Computed values

[r2SCAN meta-GGA] Fe1 Sb2 Sc3 Y3 (space group Amm2, no. 38), +2% [010] uniaxial strain: mean density of states in a window of roughly ±0.2 eV centred on E_F = 0.962 states/eV per atom, E_strained − E_unstrained = 2.410 meV/atom, uniaxial stress σ (positive in tension) = 1.548 GPa
[DFT (PBE)] HfTiO4 (space group Pnc2), +2.4% biaxial strain in the (001) plane: volume per atom = 11.9 A^3/atom
[DFT (PBEsol)] S1 Se1 Sn1 (space group Cm, no. 8): lattice parameter a = 12.85 Å, length of lattice vector b = 7.490 Å, unit cell dimension c = 7.482 Å, ρ = 5.132 g/cm³, mean nearest-neighbour distance = 2.621 Å, β (conventional cell) = 124.3 degrees
[rev-vdW-DF2] S1 Se1 Sn2, two-dimensional structure: lattice parameter a = 4.136 Å, length of lattice vector b = 4.375 Å, mean nearest-neighbour distance = 2.680 Å, distance between the outermost atomic planes = 8.453 Å
[DFT (PBE)] vanadium dioxide(R): volume per atom = 9.9 A^3/atom [experiment: volume = 9.77 Å³/atom (diffraction)]
[DFT (PBE)] Pb₂FeTaO₆ (lead iron tantalate) (space group P4/mmm, no. 123) (remark: not the ground state): mean density of states in a window of roughly ±0.2 eV centred on E_F = 0.306 states/eV per atom, spin polarization P close to the Fermi level = -46.54 %, largest local magnetic moment (spin contribution) = 3.307 μ_B [experiment: Pb2FeTaO6 (alloy, R3m): ordered moment = 3.08 μB (for Fe, 10 K, neutron powder diffraction)]
[DFT (PBEsol)] L10 NiFe (space group P4/mmm, no. 123), P4/mmm starting geometry: mean density of states in a window of roughly ±0.2 eV centred on E_F = 0.629 states/eV per atom, ⟨v_F⟩ = 4.623 10⁵ m/s, spin polarization P close to the Fermi level = -30.18 %, largest local magnetic moment (spin contribution) = 2.529 μ_B, energy relative to the CsCl-type phase = -161.5 meV/atom [experiment: NiFe (alloy, Fm-3m): ordered moment = 2.6 μB (for Fe, neutron diffuse scattering)]
[WC] α-Ta2C (space group P-3m1): mean density of states in a window of roughly ±0.2 eV centred on E_F = 0.231 states/eV per atom, ⟨v_F⟩ = 4.610 10⁵ m/s
[DFT (PBEsol)] Al3 Ga1 In2 N6 (space group Cm, no. 8), (001) in-plane biaxial strain of +1.5%, no out-of-plane cell relaxation: hole eff. mass (directional harmonic avg.) = 1.429 m0, E_strained − E_unstrained = 6.487 meV/atom, mean in-plane normal stress in the tension-positive convention = 5.741 GPa
[DFT (PBEsol)] NaYF₄ (sodium yttrium fluoride) (space group R-3m, no. 166): ρ = 3.785 g/cm³, mean nearest-neighbour distance = 2.247 Å, lattice parameter a = 3.892 Å, unit cell dimension c = 18.85 Å, Na-site bond length averaged over the 6 nearest neighbours = 2.462 Å [experiment: NaYF4 (β, fluorite structure, Fm-3m): density = 3.87 g/cm³ (298 K)]
[PET-OMat-S (machine-learned potential)] Ni1 Pt1 Sn1 (space group P6₃/mmc, no. 194), pressurized to 10 GPa: volume per atom = 14.8 A^3/atom
[optB88-vdW] SnGeSeTe (space group R3m) (remark: doubtful): hole eff. mass (directional harmonic avg.) = 0.180 m0
[GFN1-xTB (tight binding)] WS₃ (tungsten trisulfide) (space group P4/nmm, no. 129), pressurized to 3 GPa (remark: doubtful: it relaxed to a cell whose proportions differ from the given one's by over 8%): computed E_g = 0.00 eV
[PW91] diamond-cubic germanium: mean density of states in a window of roughly ±0.2 eV centred on E_F = 0.015 states/eV per atom
[r2SCAN meta-GGA] Pb2 Si1 Sn3 (space group Cm, no. 8), lattice fixed to that of Sn₃Ge₂Si: mean nearest-neighbour distance = 2.904 Å, Pb-site bond length averaged over the 4 nearest neighbours = 3.050 Å
[PBE+D3(BJ)] As3 Ga1 In2 (space group I-4m2, no. 119), biaxial ε_∥ = +2.4%, (001) plane: computed E_g = 0.00 eV
[DFT (PBE)] Ba3 S1 Se2 (space group P-6m2, no. 187): frequency of the lowest Γ-point optical mode (negative values denote imaginary frequencies) = 29.48 1/cm
[DFT (PBE)] RhCuAl2 (space group P4mm), -1% biaxial strain in the (001) plane (remark: doubtful): mean in-plane normal stress in the tension-positive convention = -2.017 GPa
[r2SCAN meta-GGA] Hf1 Li8 O6 (space group R-3, no. 148), pressurized to 2.5 GPa (remark: doubtful): m_e* = 1.56 m0
[DFT (PBE)] high-temperature clinoenstatite (magnesium metasilicate), biaxial ε_∥ = +3%, (001) plane: computed E_g = 4.49 eV [experiment: unstrained MgSiO3 (enstatite, Pbca): band gap = 8.8 eV (300 K, normal-incidence specular reflectance)]
[r2SCAN meta-GGA] HfGe2 (space group Cmcm), +1% biaxial strain in the (001) plane, other dimensions held: mean nearest-neighbour distance = 2.680 Å, shortest Ge–neighbor distance in the first coordination shell = 2.593 Å, maximum first-shell Ge–neighbour separation r_max = 2.886 Å
[r2SCAN+rVV10] NbPtSe2Te2 (space group P2/m), on the lattice of VPtSe2Te2: mean density of states in a window of roughly ±0.2 eV centred on E_F = 0.573 states/eV per atom
[r2SCAN meta-GGA] Ag1 Cl4 Cu3 (space group P-43m, no. 215): volume per atom = 20.9 A^3/atom
[MACE-MPA-0 (machine-learned potential)] Ba2 O6 Pb1 Sn1 (space group P4/mmm, no. 123): heat of formation = -2.07 eV per atom